Crystal; Symmetry; Case; Functional; Remark; Result; measured
Tl₃PS₄; Pnma; -; revTPSS; -; "lattice constant a 8.826 Å; b lattice parameter 10.802 Å; c 9.068 Å"; a = 8.733, b = 10.849, c = 8.959 Å (diffraction, on the paper's own axes)
C14 ScMn2; P63/mmc; -; rVV10; -; Mn spin moment 1.30 μ_B; -
AuCl3; P21/c; on the r2SCAN+rVV10 structure; diffusion Monte Carlo; -; energy of cohesion 2.02 eV atom⁻¹; -
Mg3Al2Si3O12; Ia-3d; -; LAK; -; V/N 9.4 Å^3/atom; volume 9.36 Å³/atom (100 K, diffraction)
AuCd-type MoPt; -; -; DFT-PBE; -; "lattice constant a 4.502 Å; b lattice parameter 2.750 Å; c 4.970 Å"; a = 4.475, b = 2.729, c = 4.914 Å (on the paper's own axes)
cubic KMnF₃; -; -; LAK; in its own antiferromagnetic order; net spin moment 0.00 μB per atom; -
YB₆; Pm3̄m; -; HSEsol; -; V/N 9.6 Å^3/atom; -
mullite-type BiMn₂O₅; -; -; HSEsol, Reuss's bound, as under hydrostatic pressure; -; K0 149 GPa; bulk modulus 138 GPa (synchrotron powder XRD in diamond anvil cell)
TmAu₃; Pmmn; -; vdW-DF-cx; -; V/N 18.7 Å^3/atom; volume 18.83 Å³/atom (diffraction)
delafossite CuAlO₂; R3̄m; -; revPBE; -; ion-clamped dielectric constant 5.53; electronic permittivity 3.6 (single crystal, along c, refractive index from interference fringes)
Ba₃P₃O₁₀Cl; Pca2₁; -; HSEsol; -; "lattice constant a 14.140 Å; b lattice parameter 5.549 Å; c 14.083 Å"; a = 14.277, b = 5.597, c = 14.159 Å (293 K, diffraction, on the paper's own axes)
Gd₅Si₃; P6₃/mcm; -; r2SCAN+rVV10; -; "lattice constant a 8.588 Å; c 6.325 Å"; a = 8.51, c = 6.39 Å (Mn5Si3 type)
β-BeI₂; -; -; DFT-HSE06; it relaxed far from the starting structure; E_f -0.69 eV atom⁻¹; BeI2 (phase not stated): formation enthalpy -0.665 eV/atom (298.15 K)
MnP-type PdGe; Pnma; -; PBE+D3; -; "lattice constant a 5.766 Å; b lattice parameter 3.540 Å; c 6.251 Å"; a = 5.8, b = 3.5 Å (powder, X-ray diffraction, on the paper's own axes)
alpha-NaVO₃; -; -; rev-vdW-DF2; -; V/N 14.1 Å^3/atom; NaVO3 (Cc): volume 13.74 Å³/atom (diffraction)
M'-YTaO4; P2/c; on the r2SCAN structure; DFT-HSE06; -; computed Eg (direct) 6.12 eV; YTaO4 (C2/c): optical gap 5.0 eV (single crystal, absorption edge from Tauc plots of polarized transmittance)